{"compound": "zirconium dioxide", "space_group": "R-3", "experiment": "ZrO2 (P21/c): volume 11.73 Å³/atom (298 K, diffraction)", "method": "r2SCAN", "atomic volume [Å^3/atom]": 12.7}
{"compound": "GeSe", "space_group": "R-3m", "method": "r²SCAN+D4", "modulus of elasticity in shear [GPa]": 21, "Young's modulus [GPa]": 51}